crystal & space group & system & theory & remark & result & experiment \\
\hline
intermetallic Mg5In4Ga & P4/mmm & neutral Mg-site vacancy (site 3 of 3), 40-atom cell, from the pure elements & DFT-LDA & doubtful: it includes the strain energy of another functional's geometry & defect formation enthalpy ΔHf 0.68 eV & - \\
lanthanum cobalt copper oxide (La2CoCuO6) & R-3 & (11-20) surface plane, 10.9 Å film & GGA-PBEsol & doubtful: the cell isn't fully relaxed & specific surface energy 1.03 J/m² & - \\
intermetallic MoRu4Al3 & I4/mmm & substitutional Ag impurity at the Ru site, 1 in 16 & r²SCAN & - & lattice constant a 4.275 angstrom; c 12.06 angstrom; mean distance between the dopant and its 8 nearest neighbours 2.695 angstrom; relative change in volume per atom 0.955 % & - \\
Hf2PtS3Se3 & Cm & nanosheet, 1 layer & r2SCAN+rVV10 & - & electron affinity (EA) 4.78 eV & - \\
molybdenum tin sulfide (Mo2SnS6) & P3m1 & substitutional vanadium impurity at the Mo site (site 1 of 2), 1 in 8 & r2SCAN+rVV10 & - & lattice constant a 3.317 angstrom; c 18.30 angstrom; mean distance between the dopant and its 6 nearest neighbours 2.389 angstrom; relative change in volume per atom -0.634 % & - \\
karrooite (MgTi2O5) & Cmcm & Ca substituting for Ti, 1 in 12 & r2SCAN+rVV10 & - & calculated max. energy gap near EF 1.840 eV; calculated occupied-unoccupied gap 0.000 eV & undoped MgTi2O5 (pseudobrookite, Cmcm): band gap = 3.4 eV \\
zirconium tantalum germanide (ZrTa2Ge6) & C222 & - & WC & doubtful: it includes the strain energy of another functional's geometry & E_f -0.40 eV per atom & - \\
intermetallic Pd2Bi & Cmc2_1 & - & PET-MAD-S 1.6 (machine-learned potential) & - & lowest ω_opt(Γ) (< 0 if imaginary) 36.23 cm-1 & - \\
intermetallic CoNi3Cu2Al6 & Amm2 & neutral Cu-site vacancy (14-fold site), 24-atom cell & GGA-PBEsol & - & D(E) averaged from about 0.4 eV below to about 0.4 eV above EF 0.426 states/eV per atom & - \\
MgGaAlSe2S2 & C2 & - & r²SCAN & - & volume 23.8 Å³ per atom & - \\
MnAsSe2S2 & P-1 & - & MACE-MPA-0 (machine-learned potential) & doubtful: it includes the strain energy of another functional's geometry & E_f -0.28 eV per atom & - \\
Mo3ReS6Te2 & Pmm2 & neutral S-site vacancy (site 3 of 3), 24-atom cell, from the pure elements & r2SCAN+D3(BJ) & - & defect formation enthalpy ΔHf 3.50 eV & - \\
VCr2Mn3 & P4/mmm & - & DFT-LDA & doubtful: it includes the strain energy of another functional's geometry & E_f -0.06 eV per atom & - \\
Ag2CdGeSe3Te & Cm & (010) surface, 4.2 Å film & DFT-LDA & doubtful: it includes the strain energy of another functional's geometry & specific surface energy 0.52 J/m² & - \\
NbRh5 & Cmmm & (100) surface, 3.8 Å film & HSE & - & D(E) averaged from about 0.2 eV below to about 0.2 eV above EF 0.970 states/eV per atom & - \\
AgCu2PS4 & Pmn2_1 & - & DFT-LDA & - & calculated max. energy gap near EF 1.284 eV; calculated occupied-unoccupied gap 1.284 eV & - \\
magnesium nickel hydride (MgNi2H3) & Cmce & (110) surface plane, 9.9 Å film & r²SCAN & - & slab thickness d between the centres of the outermost atoms 9.313 angstrom; minimum distance between any two atoms 1.574 angstrom & - \\
TiSi3C4(010) surface & Cm & 6.3 Å film & HSE & - & VBM depth below vacuum 5.44 eV & - \\
L12 CrPt3 & Pm-3m & - & SCAN+rVV10 & - & D(E) averaged from about 0.4 eV below to about 0.4 eV above EF 1.026 states/eV per atom; spin polarisation in the vicinity of the Fermi level 53.17 %; maximum spin magnetic moment on a single atom 3.127 μ_B & ordered moment = 2.88 μB (for Cr, polarized neutron diffraction) \\
RuPt2Al4 & R-3m & (11-20) surface, 10.5 Å film & r²SCAN & - & specific surface energy 1.85 J/m² & - \\
intermetallic SrCaSn & - & (110) slab, about 11 Å thick, with Pb for the outermost Ca & GGA-PBEsol & - & electron affinity (EA) 3.56 eV & - \\
calcium cobalt nickel germanide (CaCoNiGe2) & I-4m2 & - & GGA-PBEsol & - & volume 15.9 Å³ per atom & - \\
alpha-cristobalite GeO2 & P4_12_12 & - & r2SCAN+D3(BJ) & doubtful: it includes the strain energy of another functional's geometry & E_f -1.74 eV per atom & GeO2 (quartz type, P3121): formation enthalpy = -131.7 kcal/mol \\
MgCdS2 & Pna21 & (100) surface, 7.1 Å film & SCAN & - & VBM depth below vacuum 6.53 eV & - \\